Simulation summary

Crystal, Symmetry, observed, Method, Remark, Longitudinal wave velocity of the polycrystalline aggregate [km/s], Transverse sound velocity vt of the polycrystalline aggregate [km/s], Debye characteristic temperature from elastic data [K]
Ba2ZrSnO6, "Fm-3m, No. 225", -, MACE-MPA-0 (machine-learned potential), -, 6.263, 3.606, 483.3
cubic BaSnO3, -, "longitudinal speed of sound 6373 m/s (ceramic, 95% dense, ultrasonic pulse-echo), transverse speed of sound 3.81 km/s (at 95% of the theoretical density, at room temperature, by ultrasonic pulse-echo, on a sintered polycrystal), Debye temperature 522 K (ceramic, from elastic constants, 95% dense, ultrasonic pulse-echo)", PBEsol, -, 6.274, 3.697, 505.8
InGa2Al3As3P3, "P1, No. 1", -, PET-OMAD-S (machine-learned potential), -, 5.417, 2.992, 352.4
cubic CsCdCl3, Pm-3m, -, LDA, -, 3.956, 2.071, 230.9
InGa3Sb4, "P-43m, No. 215", -, MACE-MPA-0+D3(BJ) (machine-learned potential), -, 3.822, 2.008, 214.7
cubic perovskite SrZrO3, -, -, PBE, -, 7.263, 4.179, 567.2
Sc3InGa2N6, "R3, No. 146", -, PBE, -, 6.730, 3.437, 478.2
VCoSi, "F-43m, No. 216", -, PET-OMat-S (machine-learned potential), -, 7.436, 4.082, 572.2
InGaAl4P4As2, C2, -, GFN1-xTB (tight binding), -, 5.547, 2.894, 341.7
Si2Se3S, C2, -, PBE, -, 3.468, 2.122, 234.2
Al3Co, Pm-3m, -, optB88-vdW, -, 6.901, 3.723, 518.3
BaMg2Tl, Fm-3m, -, PET-OMat-S (machine-learned potential), -, 2.451, 1.200, 129.1
zinc-blende HgTe, -, "longitudinal speed of sound 2.76 km/s (298 K), Debye temperature 141 K (sphalerite)", SevenNet-l3i5 (machine-learned potential), -, 2.588, 1.277, 128.2
InAl2GaAs3Sb, Cm, -, PBEsol, -, 4.692, 2.632, 296.0
cubic InAs, "F-43m, No. 216", "longitudinal speed of sound 4.28 km/s, transverse speed of sound 2.35 km/s, Debye temperature 250.9 K (zincblende, 0 K, calorimetric)", PBE+D3(BJ), doubtful, 3.573, 1.494, 164.6
AuAlGa, "F-43m, No. 216", -, PET-MAD-S 1.6 (machine-learned potential), -, 3.914, 1.770, 224.9
TaNb3, "Fm-3m, No. 225", -, PBE, -, 4.682, 1.966, 251.8
Si4Ge3C, "P-43m, No. 215", -, GFN1-xTB (tight binding), -, 6.658, 3.573, 441.4
Ga5AlPN5, "Cm, No. 8", -, SevenNet-l3i5 (machine-learned potential), -, 6.614, 3.599, 512.1
zinc-blende SnGe, -, -, GFN1-xTB (tight binding), -, 4.110, 1.998, 219.3
Al4AsP3, P-43m, -, PET-MAD-S 1.6 (machine-learned potential), -, 7.086, 4.076, 487.8
rock-salt CaTe, "Fm-3m, No. 225", -, LAK, -, 4.760, 2.975, 302.6
cubic BAs, -, Debye temperature 800 K (zincblende), AM05, -, 7.719, 4.961, 679.3
Sn2GeSi5, "Amm2, No. 38", -, LDA, -, 5.960, 3.535, 411.1
rock-salt BaSe, "Fm-3m, No. 225", -, PET-OMat-S (machine-learned potential), -, 3.619, 2.076, 205.3
diamond-cubic Ge, -, "longitudinal speed of sound 5.5 km/s (single crystal), transverse speed of sound 3.26 km/s, Debye temperature 374 K", PET-OMAD-S (machine-learned potential), -, 4.698, 2.729, 317.9
SiC3O8, "C2, No. 5", -, PBEsol, -, 8.256, 5.422, 861.8
SnGe2N4, "P2_1/m, No. 11", -, PET-MAD-S 1.6+D3(BJ) (machine-learned potential), -, 6.564, 3.193, 447.1
Al3In2P3Sb2, "Cm, No. 8", -, PET-MAD-S 1.6 (machine-learned potential), -, 4.968, 2.747, 307.9
In3Ga2AlN6, Cm, -, PET-OMAD-S (machine-learned potential), -, 6.395, 3.468, 488.7
In3AlAsP2Sb, Ima2, -, PET-MAD-S 1.6 (machine-learned potential), -, 4.446, 2.389, 264.1
Si2Ge5C, "P-42m, No. 111", -, r2SCAN, -, 6.253, 3.779, 464.7